[DFT-r2SCAN] LiHgBiF6 in P3, +0.5% uniaxial strain along [0001]: volume = 12.2 Å3/atom
[DFT-r2SCAN] Mg3Cd3S5Te in P3m1, no. 156: volume = 25.5 Å3/atom
[DFT-PBEsol] Ba4FeCuO6 in C2/m: volume = 17.0 Å3/atom
[DFT-r2SCAN] Ag2ZnSe4 in I41/a: volume = 21.9 Å3/atom
[r2SCAN+SOC] Mo3Nb3Ge2Si in P-62m, no. 189: volume = 15.7 Å3/atom
[SevenNet-l3i5 (machine-learned potential)] GaCuZr6 in Pm-3, no. 200: volume = 20.4 Å3/atom
[vdW-DF] ordered MgSn2S2.5Se0.5 in Pmm2, no. 25: volume = 25.2 Å3/atom
[HISS+SOC] AgBaSi3 in I4mm, no. 107: volume = 20.7 Å3/atom
[PET-OMAD-S (machine-learned potential)] ordered PtSe0.25S0.75 in I-42m, no. 121: volume = 19.0 Å3/atom
[DFT-r2SCAN] InAl2PN2 in P3m1: volume = 15.1 Å3/atom
[DFT-r2SCAN] PtPdK4S4 in Cm, no. 8: volume = 24.9 Å3/atom
[DFT-PBEsol] CoW2Ti in Imm2, no. 44: volume = 14.3 Å3/atom
[DFT-HSE06] TiHfNbC3 in Imm2: volume = 11.2 Å3/atom
[optB88-vdW] BiRhZr in F-43m, no. 216, -2% biaxial strain in the (001) plane: volume = 21.8 Å3/atom
[PET-OMAD-S (machine-learned potential)] zincblende Sn0.5Ge0.5, at 0.5 GPa: volume = 28.2 Å3/atom
[DFT-PBEsol] AlB4N5 in Imm2, no. 44, at 6 GPa: volume = 6.6 Å3/atom
[DFT-r2SCAN] AlPdNb in I4mm, no. 107: volume = 15.5 Å3/atom
[DFT-PBEsol] BiSnInAu3 in R3, no. 146: volume = 22.7 Å3/atom
[r2SCAN+D3(BJ)] Hf2Zr2S5Te3 in Pm: volume = 26.1 Å3/atom
[DFT-r2SCAN] Ti2TaSi6 in C222: volume = 14.1 Å3/atom
[PET-MAD-S 1.6 (machine-learned potential)] SnHgK2Se4 in I-42m, no. 121, -3% biaxial strain in the (001) plane: volume = 27.5 Å3/atom [expt.: unstrained SnHgK2Se4 (I-42m): volume = 28.27 Å³/atom (diffraction)]
[PET-OMAD-S (machine-learned potential)] SrMg2Bi2 in Fmmm: volume = 30.2 Å3/atom
[rMS-RPBEl] ZnTe (zinc telluride) in F-43m, no. 216: volume = 29.2 Å3/atom [expt.: volume = 28.22 Å³/atom (diffraction)]
[DFT-PBEsol] HgRhF6 in R-3: volume = 14.0 Å3/atom
[MS-PBEl] CuCoZnGa in F-43m: volume = 12.5 Å3/atom
[DFT-HSE06] HfCdN2 in R-3m, no. 166, -1.6% biaxial strain in the (0001) plane: volume = 12.3 Å3/atom
[mBEEF] TlCdAsSe in R3m, no. 160: volume = 30.1 Å3/atom
[PET-OMat-S (machine-learned potential)] CdCaSi in P63/mmc, no. 194: volume = 23.5 Å3/atom
[DFT-PBEsol] ordered HgSe0.4Te0.6 in I-4m2, no. 119: volume = 32.2 Å3/atom
[optB88-vdW] Ba2AuAl2 in R-3m: volume = 35.0 Å3/atom
[DFT-PBEsol] K4OCl2 in I4/mmm, no. 139: volume = 28.9 Å3/atom
[DFT-PBEsol] SnPb2CaTe4 in P2/m, no. 10: volume = 32.5 Å3/atom